Calculated properties

Formula & Symmetry & Case & Functional & Remark & Result & experimental value \\
\hline
Mg$_{16}$Cd$_7$SnTe$_8$Se$_{16}$ & Pm, monoclinic & - & HSEsol & - & computed energy band gap 1.6 eV & - \\
Ru3P2 & P-4m2 & - & r²SCAN & the magnetic order is undecided & total magnetic moment per atom 0.5 Bohr magnetons per atom & - \\
KFeF$_4$ & Cmcm, orthorhombic & (010) surface plane & the study of adsorption in HSE06+D4 (starting from r2SCAN's structures) & - & adsorption energy E$_{ads}$ of CO calculated using HSE06 with the D4 dispersion correction -0.23 eV & - \\
BaZn$_2$Si$_2$O$_7$ & Cmcm, orthorhombic & - & r2SCAN+rVV10 & - & crystal density 4.36 g/cm³; E$_{compound}$ − E$_{competing}$ phases -1 meV per atom; atomization energy per atom 5.65 eV per atom & - \\
Tl$_2$SnSb & P4mm, tetragonal & (110) surface plane & r²SCAN & - & surface energy 0.3 J/m^2 & - \\
V$_2$SiO$_4$ & Fd-3m, cubic & - & r2SCAN+U & - & computed energy band gap 2.4 eV & - \\
Zn3TeS2 & Cc & (33-1) surface & r2SCAN+rVV10 & - & surface energy 0.6 J/m^2 & - \\
Y6C2N & C2/m & (40-1) surface & LDA & - & surface energy 1.1 J/m^2 & - \\
L12 TaRh$_3$ & Pm-3m, cubic & (110) surface plane & r²SCAN & - & surface energy 2.9 J/m^2 & - \\
TeSeO4 & Cc & - & r2SCAN+rVV10 & - & V/N 15 Å³ per atom & TeSeO4 (P1): volume = 15.14 Å³/atom (diffraction) \\
Li$_7$Mg$_5$ & C2/m, monoclinic & - & r2SCAN+rVV10 & - & crystal density 1.15 g/cm³; E$_{compound}$ − E$_{competing}$ phases 3 meV per atom; atomization energy per atom 1.74 eV per atom; density of states at the Fermi level 0.42 per eV per atom & - \\
In$_2$V$_2$O$_7$ & C2/m, monoclinic & (010) surface plane & r2SCAN+U & - & anion-site hydrogen adsorption energy ΔE$_{ads}$ -0.76 eV & - \\
CsCl-type TaMo & - & - & r²SCAN & - & weighted surface energy γ̄ (Wulff shape) 3.02 J/m^2; flatness of the equilibrium crystal shape 1; elongation of the Wulff shape 1; ECS sphericity 0.96; energy of formation for a particle 5 nanometres in size 0.194 eV per atom & - \\
Pt$_5$AgSi & P4/mmm, tetragonal & compare: mixture & BEEF-vdW & - & formation energy calculated with the BEEF-vdW functional -0.277 eV per atom; Bayesian error estimate for the energy of formation (BEEF-vdW) 0.035 eV per atom; spread in the energy relative to the mixture of competing phases 22 meV per atom; fraction of the ensemble in which it is lower in energy than the mixture of competing phases 5 % & - \\
Sc$_5$Co$_2$In$_4$ & Pbam, orthorhombic & - & r²SCAN & - & elongation of the Wulff shape 1.04; flatness of the equilibrium crystal shape 1.02; Wulff area ratio A$_{hkl}$/A$_{total}$ for the dominant form 16 %; weighted surface energy γ̄ (Wulff shape) 1.34 J/m^2; energy of formation for a particle 5 nanometres in size -0.280 eV per atom; ECS sphericity 0.96 & - \\
pirquitasite (Ag$_2$ZnSnS$_4$) & I-4, tetragonal & - & HSE06 & - & computed smallest direct gap 1.64 eV & - \\
Ge$_2$N$_3$H & Cmc2$_1$, orthorhombic & - & a search for surface states (r2SCAN) & - & computed E$_g$(surface, semilocal) 2.99 eV & - \\
Nd$_3$Dy & P6$_3$/mmc, hexagonal & (0001) surface plane & r2SCAN+rVV10 & - & vacuum work function 3.4 eV & - \\
Ge2P2Se5 & P-3m1 & (11-22) surface & r2SCAN+rVV10 & perhaps lowered by a distortion & surface energy 0.2 J/m^2 & - \\
KGeP & P6$_3$mc, hexagonal & - & HSE06 & - & computed energy band gap 1.4 eV & - \\
MgCdSe$_2$ & P-4m2, tetragonal & neutral Mg-site vacancy ($\mathrm{V_{Mg}}$), Mg-rich & r²SCAN & - & defect formation enthalpy ΔH$_f$ 5.5 eV & - \\
EuGa$_2$Te$_4$ & Cccm, orthorhombic & - & r2SCAN+rVV10 & - & elongation of the Wulff shape 1.51; flatness of the equilibrium crystal shape 1.05; Wulff area ratio A$_{hkl}$/A$_{total}$ for the dominant form 40 %; weighted surface energy γ̄ (Wulff shape) 0.427 J/m^2; energy of formation for a particle 5 nanometres in size -0.739 eV per atom; ECS sphericity 0.91 & - \\
Nb$_2$C & P-3m1, trigonal & dilute-limit N incorporation & r²SCAN & - & enthalpy of solution of N substituting for C -2.99 eV; ΔH$_{sol}$(N on C site) at saturation 0.17 eV; relaxation volume of N on the C site -1.2 Å^3 & - \\
Mn$_2$VSbO$_6$ & P2$_1$/c, monoclinic & neutral Mn-site vacancy ($\mathrm{v_{Mn}}$), Mn-rich & r2SCAN+U & - & defect formation enthalpy ΔH$_f$ 3.3 eV & - \\
Cu15AuP16N32 & I-4 & - & r²SCAN & - & ΔE$_f$ -0.2 eV per atom & - \\
Ba$_3$Te$_2$O$_9$ & P6$_3$/mmc, hexagonal & Ta replacing Te ($\mathrm{Ta_{Te}}$) & the study of a defect (r2SCAN, against HSE06's band edges, with one trapped carrier's self-interaction removed) & - & defect formation energy E$_f$ (E$_F$ at midgap, most favorable chemical potentials) 0.84 eV; defect formation energy E$_f$ (most stable site, E$_F$ at mid-gap, growth conditions favoring the defect) 0.84 eV & - \\
Co3O4 & Fd-3m & - & r²SCAN & - & crystal density 6.14 g/cm³; E$_{compound}$ − E$_{competing}$ phases -98 meV per atom; atomization energy per atom 5.01 eV per atom & density = 6.11 g/cm³ (cubic, 298 K), cohesive energy = 3162 kJ/mol, or 4.682 eV per atom (298.15 K, atomisation enthalpy at 298 K) \\
ScAl$_2$Ge$_2$ & P-3m1, trigonal & - & r²SCAN & - & crystal density 4.23 g/cm³; E$_{compound}$ − E$_{competing}$ phases 13 meV per atom; atomization energy per atom 4.17 eV per atom; density of states at the Fermi level 0.36 per eV per atom & - \\
ZB InAs & - & (110) surface plane & r²SCAN & on (110), C next to In, H to As & CH$_4$ dissociation barrier starting from the gas-phase molecule at the r2SCAN level 1.779 eV; CH$_4$ dissociated-state energy with the fragments next to each other (r2SCAN meta-GGA) 0.61 eV & - \\
Ba$_3$P$_6$O$_6$N$_8$ & P-3, trigonal & - & HSE06 & - & computed energy band gap 6.1 eV & - \\
Cu$_2$HgSnSe$_3$S & Cm, monoclinic & - & r2SCAN+rVV10 & - & crystal density 6.34 g/cm³; E$_{compound}$ − E$_{competing}$ phases 17 meV per atom; atomization energy per atom 3.29 eV per atom & - \\
Ta$_{24}$W$_7$Fe & Fm-3m, cubic & - & r²SCAN & - & V/N 17 Å³ per atom & - \\